DFT (PBEsol) gives TaNbO5 (Pmc21) (-4.5% uniaxial strain along [100], other dimensions held) an electron effective mass of 0.57 m_e. DFT (PBEsol) gives a 2D form of In2TeSe a lowest zone-centre optic mode frequency (negative when imaginary) of 35.85 cm⁻¹. DFT (PBEsol) gives LaAuCdCu (No. 216) (external pressure of 8 GPa) a unit cell dimension a of 6.778 Å, a density of 10.92 g/cc, an avg. NN distance r_NN of 2.935 Å, a shortest Cd–neighbor distance in the first coordination shell of 2.935 Å, a longest Cd bond length in the first coordination shell of 2.935 Å and a relative volume change of -7.565 %. DFT (PBE) predicts that PbVO2S (No. 123) has a unit cell dimension a of 3.908 Å, a c of 4.922 Å, a density of 7.117 g/cc, an avg. NN distance r_NN of 2.217 Å, a shortest Pb–neighbor distance in the first coordination shell of 2.763 Å and a longest Pb bond length in the first coordination shell of 2.763 Å. DFT (PBEsol) predicts that MgCdSn2As4 (No. 82) has a density of 5.035 g/cc, an avg. NN distance r_NN of 2.617 Å, a unit cell dimension a of 6.098 Å, a c of 11.95 Å and a ⟨d_NN⟩ (As site, 4-fold coordination) of 2.623 Å. r2SCAN meta-GGA predicts that a 2D form of MoS2 (molybdenum disulfide) (strained +2.4% along both in-plane axes) has a calculated minimum direct energy gap of 1.505 eV. SevenNet-0 (machine-learned potential) gives Co2FeAl (Fm-3m) a longitudinal wave speed c_L in a polycrystal of 6.096 km s⁻¹, a S-wave velocity of the polycrystalline material of 2.921 km s⁻¹ and a Debye temperature Θ_D from the average sound velocity of 431.9 K. DFT (PBEsol) gives InGa2N3 (No. 8) ([010] axis strained by -3%, remaining dimensions unchanged) a strain energy per atom of 11.24 meV atom⁻¹ and a stress along the uniaxial loading direction (positive for tension) of -9.526 GPa. DFT (PBEsol) predicts that Al2InGaO6 (No. 164) has an electron effective mass of 0.29 m_e. DFT (PBE) gives Li5BiO (No. 216) (remark: doubtful: the gap is so narrow that the bands may be inverted) an electron effective mass of 0.03 m_e. SevenNet-l3i5 (machine-learned potential) predicts that SrTiO3 (P4mm) has a ΔH_f of -3.15 eV atom⁻¹. Experiment gives SrTiO3 (Pm-3m) a formation enthalpy of -1672.4 kJ/mol (298 K). TPSS predicts that MnHg2Sn2 (No. 69) has a net magnetic moment μ of 0.19 μ_B/atom. DFT (PBEsol) predicts that Fe4Co3Ni (No. 25) (+2% equibiaxial strain in (010)) (remark: doubtful) has a strain energy per atom of 10.69 meV atom⁻¹. DFT (PBE) predicts that AlGa3O6 (No. 8) (+1% axial strain in the [001] direction) has a longest Ga bond length in the first coordination shell of 2.104 Å and an average transverse strain of -0.310 %. DFT (PBEsol) predicts that FeB-type manganese monoboride (No. 62) (+4.5% equibiaxial strain in (001)) has a volume per atom of 8.6 A^3/atom. In the lab, unstrained MnB (Pnma) shows a volume of 8.58 Å³/atom (diffraction). DFT (PBEsol) predicts that PdAuAg2 (No. 25) (-2% equibiaxial strain in (001)) has an average in-plane stress (tensile positive) of -4.759 GPa. DFT (PBEsol) gives GaAlB2N4 (No. 38) (+2% axial strain in the [100] direction) a static dielectric constant of 10.9. DFT (PBEsol) predicts that B3Ta3N8 (No. 174) has a hole effective mass (harmonic mean over directions) of 1.222 m_e. DFT (PBE) predicts that Pb2CdF6 (No. 139) has an electron effective mass of 0.45 m_e. r2SCAN meta-GGA predicts that rutile-type zirconia has a lowest zone-centre optic mode frequency (negative when imaginary) of 118.8 cm⁻¹. DFT (PBEsol) gives GeSiO4 (No. 5) (+1.6% equibiaxial strain in (001)) a longest Ge bond length in the first coordination shell of 1.744 Å and an out-of-plane strain normal to (001) of -0.226 %. DFT (PBE) gives HfTiO4 (C2/m) a unit cell dimension a of 10.99 Å, a lattice constant b of 3.958 Å, a c of 7.723 Å, a density of 6.128 g/cc, an avg. NN distance r_NN of 1.953 Å and an interaxial angle β in the conventional cell of 110.4 °. Measurements on HfTiO4 (Pbcn) find a density of 7.21 g/cm³. DFT-LDA gives a 2D form of W2SnS5Se a calculated E_g of 0.22 eV. DFT (PBEsol) gives FeB-type titanium monosilicide (-0.8% equibiaxial strain in (010)) a volume per atom of 14.4 A^3/atom.